WC run on Bi2Mg2Ca in P-3m1, #164 finished: lowest optical phonon frequency at Γ (imaginary shown as negative) = 57.08 1/cm
HSE06 run on Ti2AlLiO6 in Pmm2, #25 finished: calculated band-gap energy = 4.67 eV
HSE06@PBE run on Mo3WSe5Te3 in P3m1, #156 finished: calculated band-gap energy = 0.94 eV
LDA run on MoW3Te8 in Pm, #6, +2.25% strain applied along the [001] axis finished: calculated band-gap energy = 0.00 eV
PET-OMat-S (machine-learned potential) run on Pt3Ti3Ge2Si in P3m1, #156, (0001)-plane biaxial strain: -0.5% finished: strain energy per atom = 0.782 meV per atom, average of the two in-plane principal stresses (tension taken as positive) = -1.440 GPa
PBEsol run on AlIn2P2As in Imm2, #44, -3% strain applied along the [010] axis (remark: without LO-TO splitting) finished: highest optical phonon frequency at Γ = 430 1/cm
PBE run on AgCd2CCl in P4/mmm finished: directionally averaged hole effective mass (harmonic mean) = 0.422 mₑ, G_VRH = 23.72 GPa, isotropic Young's modulus in the Voigt–Reuss–Hill (VRH) scheme = 64.16 GPa, C11 = 101.4 GPa, C12 = 56.16 GPa
PBEsol run on CuPt in P-6m2 (remark: doubtful) finished: DOS within ~0.2 eV of E_F = 0.422 states/eV per atom
WC run on NiBaS2 in P4/nmm, #129, +2% strain applied along the [001] axis finished: DOS within ~0.2 eV of E_F = 0.488 states/eV per atom, strain energy per atom = 3.065 meV per atom, uniaxial stress σ (positive in tension) = 2.204 GPa
rSCAN run on AlB2-type ZrB2, under biaxial strain of -3.6% in the (0001) plane, other dimensions fixed finished: DOS within ~0.2 eV of E_F = 0.089 states/eV per atom, strain energy per atom = 57.05 meV per atom, average of the two in-plane principal stresses (tension taken as positive) = -26.61 GPa
PBEsol run on Ba2Hf2P3Cl3 in P-6m2, -3% biaxial strain in the (0001) plane finished: atomic volume = 22.7 Å^3/atom
PBEsol run on AlIn3P4 in I-43m, #217 finished: calculated band-gap energy = 0.00 eV; vs expt.: AlIn3P4 (alloy, P63mc): band gap 2.05 eV (nanostructure, 300 K, cathodoluminescence)
PBE run on NiFeRu2Si8 in R3m, #160 finished: mass per unit volume = 5.301 g/cm^3, ⟨d_NN⟩ = 2.361 Å, a = 3.830 Å, lattice parameter c = 40.06 Å, average Fe-site bond length (8 nearest neighbors) = 2.325 Å
GW (G₀W₀@PBE) run on beta-GaS in P6_3/mmc, #194, (0001)-plane biaxial strain: +4.5% finished: calculated direct gap E_g,dir = 1.579 eV; vs expt.: unstrained GaS (P63/mmc): smallest direct gap 3.05 eV
rSCAN run on SnO, 2D slab, +4% in-plane uniaxial strain perpendicular to the shortest lattice vector (remark: doubtful: it relaxed to a cell whose proportions differ from the given one's by over 8%) finished: directionally averaged hole effective mass (harmonic mean) = 1.079 mₑ, strain energy per atom = -0.232 meV per atom, in-plane uniaxial stress (+ tensile, − compressive) = 0.046 N/m
HSE06@PBE run on SnGeS2 in Pmc2_1, #26 finished: calculated direct gap E_g,dir = 1.787 eV
PBEsol run on TaFePb2O6 in Fm-3m, #225, +2% strain applied along the [111] axis (remark: not the ground state) finished: total magnetic moment per atom = 0.50 Bohr magnetons per atom
PBE run on Ti2InN MAX phase finished: formation energy = -1.08 eV per atom
LDA run on hcp Ag in P63/mmc finished: atomic volume = 16.1 Å^3/atom; vs expt.: volume 17.81 Å³/atom (diffraction)
PBE run on ZrTiCr2Fe2 in Amm2, -3% biaxial strain in the (010) plane, other dimensions held finished: total magnetic moment per atom = 0.23 Bohr magnetons per atom
PBE+U run on Cr2TiK6F18 in P321, #150 finished: total magnetic moment per atom = 0.15 Bohr magnetons per atom
PET-OMAD-S (machine-learned potential) run on BaSrTi2O6 in Fm-3m, +3% shear strain between [110] and [001] finished: strain energy per atom = 4.050 meV per atom, shearing stress = 3.556 GPa
PBE run on antiperovskite InLa3C finished: a = 5.243 Å, mass per unit volume = 6.261 g/cm^3, ⟨d_NN⟩ = 2.839 Å; vs expt.: a = 5.2 Å (powder X-ray diffraction)
HSE06@PBE run on Rb2Se5 in P212121, on the lattice of Cs2Se5 finished: calculated band-gap energy = 1.81 eV
PBE run on VScCa2O6 in I4/m, #87 finished: a = 5.445 Å, lattice parameter c = 7.897 Å, mass per unit volume = 3.859 g/cm^3, ⟨d_NN⟩ = 2.016 Å, minimum distance from O to its nearest neighbors = 1.885 Å, longest O bond length in the first coordination shell = 2.085 Å
optB88-vdW run on Pb8SSe3Te4 in C2/m, #12 finished: calculated band-gap energy = 0.76 eV
PBE run on α-AlLiO2, 3 GPa finished: effective mass of electrons = 0.52 mₑ
PBE run on ZnTe in F-43m, -0.5% biaxial strain in the (001) plane finished: strain energy per atom = 0.500 meV per atom, average of the two in-plane principal stresses (tension taken as positive) = -0.295 GPa
PBEsol run on BiSbSe3, 2D slab finished: electron affinity χ = 5.01 eV
PBE+D4 run on In2SeS, 2D slab, biaxial in-plane strain ε = +1.5% finished: directionally averaged hole effective mass (harmonic mean) = 4.059 mₑ, strain energy per atom = 3.262 meV per atom, mean in-plane stress (σ_xx + σ_yy)/2 (negative in compression) = 1.025 N/m
LDA run on AlCu2GaO4 in P-3m1 finished: calculated direct gap E_g,dir = 2.099 eV
PET-OMAD-S (machine-learned potential) run on stannite ZnCu2GeSe4, under biaxial strain of +3% in the (001) plane, other dimensions fixed finished: strain energy per atom = 16.10 meV per atom, average of the two in-plane principal stresses (tension taken as positive) = 3.768 GPa